Computed values

formula	space group	case	expt.	method	volume [Å³/atom]
triclinic InSeCl<sub>7</sub>	P1, triclinic	P = 4 GPa	-	HSE06+D3	24.2
monoclinic NaCuMnSe<sub>2</sub>	Cm, monoclinic	-	-	MACE-MPA-0 (machine-learned potential)	21.5
rock-salt HfN	Fm-3m	+1.2% uniaxial strain along [111]	unstrained HfN (Fm-3m): volume 11.53 Å³/atom (diffraction)	HSE06	11.6
orthorhombic Ga<sub>4</sub>NP<sub>2</sub>As	Pmm2, orthorhombic	-	-	LDA	17.8
monoclinic ordered Hf<sub>0.75</sub>Zr<sub>0.25</sub>PdGe	Pm, monoclinic	under biaxial strain of -1% in the (001) plane	-	PET-OMat-S (machine-learned potential)	16.9
rhombohedral TlCu<sub>2</sub>InCl<sub>6</sub>	R-3, rhombohedral	-	-	PBEsol	26.9
tetragonal BaSrZrTaO<sub>6</sub>	P4<sub>2</sub>/mmc, tetragonal	-	-	r2SCAN+D3(BJ)-ATM	13.9
orthorhombic YbI<sub>2</sub>	Pnnm, orthorhombic	-	-	HSE06	41.2
monoclinic UZr<sub>2</sub>O<sub>6</sub>	C2/m, monoclinic	-	-	PBEsol	14.0
tetragonal Ag<sub>12</sub>CuIn<sub>3</sub>	P4/mmm, tetragonal	-2.4% uniaxial deformation along [110]	-	r2SCAN	17.6
tetragonal KAuH<sub>3</sub>	I4/mmm, tetragonal	-	-	PET-OMat-S (machine-learned potential)	15.2
tetragonal PtNiAl<sub>2</sub>	P4/mmm, tetragonal	P4/mmm configuration, 33% heteroatomic pairs	-	PET-OMat-S (machine-learned potential)	13.4